Computed values

- NbMoSe<sub>4</sub> [P-6m2, No. 187]: PBE+D3(BJ) mean density of states in a window of roughly ±0.2 eV centred on E<sub>F</sub> 0.466 states/eV per atom
- AgHgPS3 [Cc]: r2SCAN enthalpy of formation -0.2 eV/atom
- WMoO6 [Cmm2], started as Cmm2 (form 1): r2SCAN volume per atom 14 Å³ per atom
- Ba<sub>2</sub>ZrTiO<sub>6</sub> [P4/mmm, No. 123], -3% uniaxial strain along [110]: PBE+SOC calculated energy band gap 2.3 eV [measured: unstrained Ba2ZrTiO6 (alloy, Pm-3m): band gap 3.3 eV (diffuse reflectance)]
- Ge<sub>2</sub>Sc<sub>2</sub>S<sub>2</sub>Te<sub>3</sub> [Cm, No. 8]: PET-OMat-S (machine-learned potential) (remark: without LO-TO splitting) highest phonon wavenumber at q = 0 (without LO–TO splitting) 264 cm-1
- FeCo2Ni [P4/mmm], +3.6% biaxial strain in the (001) plane: EAM (force field) strain energy E<sub>s</sub> 4.174 meV/atom, mean biaxial stress (tension positive) 0.887 GPa
- Si7Ge [Cm]: HSE06@PBE calculated minimum vertical band gap 1.234 eV
- cubic perovskite RbBiO<sub>3</sub> [Pm-3m, No. 221], on the lattice of CsBiO3: PBEsol lowest ω<sub>opt</sub>(Γ) (< 0 if imaginary) 102.4 cm-1
- α-quartz SiO<sub>2</sub>: PBEsol calculated energy band gap 5.9 eV [measured: band gap 9.0 eV (quartz, approximate)]
- La3Ni2Sn7 [Cmmm]: PBE cell parameter a 4.654 Å, lattice parameter b 27.83 Å, cell length c 4.648 Å
- MgZnGe<sub>2</sub>O<sub>6</sub> [R3, No. 146]: PET-OMAD-S (machine-learned potential) shear modulus (VRH average) 78.75 GPa, E<sub>Hill</sub> 205.4 GPa, elastic stiffness coefficient c<sub>11</sub> 346.7 GPa, elastic stiffness coefficient c<sub>12</sub> 144.7 GPa, elastic stiffness coefficient c<sub>13</sub> 88.97 GPa, elastic stiffness coefficient c<sub>33</sub> 262.7 GPa
- W<sub>2</sub>Mo<sub>2</sub>S<sub>3</sub>Se<sub>5</sub> [P3m1, No. 156], -2% biaxial strain in the (0001) plane: HSE06@PBE calculated energy band gap 1.1 eV
- fcc Pt: r2SCAN K<sub>0</sub> 265 GPa [measured: bulk modulus 278.3 GPa (298 K, isothermal)]
- Pb2WMoO8 [I-4], -1.5% biaxial strain in the (100) plane: optB88-vdW (remark: doubtful) electron effective mass m* 1.14 m_0
- gamma-InSe: PBE+D3(BJ) cell parameter a 4.037 Å, cell length c 24.90 Å, mass per unit volume 5.493 g/cm3, mean NN distance 2.661 Å [measured: a = 4, c = 24.946 Å (γ-3R, single crystal), density 5.53 g/cm³ (rhombohedral)]
- La2TiCoO6 [Fm-3m], at 4 GPa: MACE-MPA-0 (machine-learned potential) volume per atom 12 Å³ per atom
- TiOCl [Pmmn], -1.5% biaxial strain in the (001) plane: rVV10 volume per atom 16 Å³ per atom [measured: unstrained TiOCl (Pmmn): volume 17.14 Å³/atom (diffraction)]
- In<sub>7</sub>Te<sub>10</sub> [R32, No. 155], +1.2% biaxial strain in the (11-20) plane: PBEsol volume per atom 36 Å³ per atom [measured: unstrained In7Te10 (R32): volume 35.52 Å³/atom (diffraction)]
- zinc-blende GaSb [F-43m], +3% uniaxial strain along [110], other dimensions held: MACE-MPA-0 (machine-learned potential) strain energy E<sub>s</sub> 7.178 meV/atom, uniaxial stress (+ tensile, − compressive) 2.504 GPa
- ZrSiO4 [R-3m], at 4 GPa: PET-OMat-S (machine-learned potential) volume per atom 22 Å³ per atom [measured: ZrSiO4 (I41/amd) at ambient pressure: volume 10.94 Å³/atom (diffraction)]
- WMoS<sub>3</sub>Se [P3m1, No. 156], +3% uniaxial strain along [1-100], other dimensions held: PBE+D3(BJ) mean NN distance 2.430 Å, d<sub>min</sub>(W–first shell) 2.410 Å, d<sub>max</sub> from W to its first coordination shell 2.547 Å
- PbCaRu<sub>2</sub>O<sub>6</sub> [I-42m, No. 121]: LDA mean density of states in a window of roughly ±0.2 eV centred on E<sub>F</sub> 0.794 states/eV per atom, spin polarization near the Fermi level -24.90 %, maximum spin magnetic moment on a single atom 0.753 Bohr magnetons
- double perovskite Sr<sub>2</sub>MgMoO<sub>6</sub> [I4/m, No. 87]: PBE enthalpy of formation -2.7 eV/atom
- MgHf<sub>2</sub>O<sub>5</sub> [Cmcm, No. 63], +1.5% uniaxial strain along [001]: PBEsol volume per atom 13 Å³ per atom
- Rb<sub>2</sub>BiCuCl<sub>6</sub> [Fm-3m, No. 225]: PBEsol volume per atom 27 Å³ per atom
- cubic BaZrO<sub>3</sub>, +1.5% biaxial strain in the (001) plane: AM05 volume per atom 15 Å³ per atom [measured: unstrained BaZrO3 (Pm-3m): volume 14.73 Å³/atom (diffraction)]
- WS<sub>3</sub> [P4/ncc, No. 130]: PET-OMat-S (machine-learned potential) (remark: doubtful: it relaxed to a cell whose proportions differ from the given one's by over 8%) volume per atom 28 Å³ per atom
- BiSb<sub>3</sub>Te<sub>6</sub>, freestanding sheet, +0.5% biaxial strain in its plane: PBEsol mean NN distance 3.006 Å, z<sub>max</sub> − z<sub>min</sub> of the atomic positions 7.363 Å, d<sub>min</sub>(Sb–first shell) 2.939 Å, d<sub>max</sub> from Sb to its first coordination shell 3.188 Å
- BaAlSiH [P3m1], +3% biaxial strain in the (10-10) plane: PBEsol strain energy E<sub>s</sub> 10.83 meV/atom, mean biaxial stress (tension positive) 2.847 GPa
- ZnSiN<sub>2</sub> [R3m, No. 160]: MACE-MPA-0 (machine-learned potential) elastic stiffness coefficient c<sub>44</sub> 68.48 GPa
- Ga<sub>2</sub>TeSe, freestanding sheet: PBEsol (remark: doubtful) E<sub>vac</sub> − E<sub>VBM</sub> 5.4 eV
- CdZnNb<sub>2</sub>S<sub>7</sub> [C2, No. 5], +0.75% biaxial strain in the (001) plane: optB88-vdW hole eff. mass (directional harmonic avg.) 0.525 m_0